Computed values

CrIr3 (space group Pm-3m), +0.75% biaxial strain in the (110) plane
functional: PET-OMat-S (machine-learned potential)
remark: without LO-TO splitting
ω_max(Γ): 176 1/cm

Cd2V2O7 (space group C2/m)
functional: DFT-PBEsol
Hill shear modulus: 27.67 GPa
E_Hill: 75.52 GPa
ν_VRH: 0.365
longitudinal wave velocity of the polycrystalline aggregate: 5.245 km s⁻¹
aggregate shear-wave velocity V_S: 2.420 km s⁻¹
Debye temperature Θ_D from the average sound velocity: 336.6 K

orthorhombic Cu2Si (space group Immm)
functional: DFT-PBEsol
formation energy per atom: -0.05 eV/atom

wolframite-type gallium orthotantalate, -2.4% equibiaxial strain in (001)
functional: B3LYP
calculated electronic band gap: 5.38 eV
expt.: unstrained GaTaO4 (P2/c): band gap = 4.61 eV (powder, diffuse reflectance)

cubic MnFe2Ga (space group Fm-3m), at the lattice parameters of MnFe2Si
functional: PBEsol+SOC
magnetic moment per atom: 0.51 μB/atom

wurtzite MgO (space group P63mc)
functional: DFT-PBEsol
calculated electronic band gap: 3.37 eV
expt.: MgO (Fm-3m): band gap = 7.77 eV

Ti2TaSi6 (space group C222)
functional: N12-SX
calculated electronic band gap: 0.00 eV

tetragonal Mg2LaZn2 (space group I4/mmm)
functional: TM
atomic volume: 22.2 Å3/atom